TiNbSiGe in Pmmm was studied in PBEsol, where its formation energy from the elements equals -0.4 eV per atom.

MgZn2O3 in Imm2 was studied in HSE06@PBE, where its theoretical bandgap equals 3.3 eV. In the lab, MgZn2O3 (alloy, P63mc) shows a band gap of 3.99 eV (film, optical transmission).

CeScSi-type GdTiGe (-3% equibiaxial strain in (001)) was studied in PET-OMat-S (machine-learned potential), where its mean atomic volume equals 21 Å3/atom. In the lab, unstrained GdTiGe (I4/mmm) shows a volume of 21.33 Å³/atom (diffraction).

Within Tersoff (force field), hexagonal-diamond Ge in P63/mmc (+3% uniaxial strain along [11-20], other dimensions held) is found to have an E(ε) − E(0) of 9.574 meV atom⁻¹ and a longitudinal stress in uniaxial tension (+) or compression (−) of 4.430 GPa.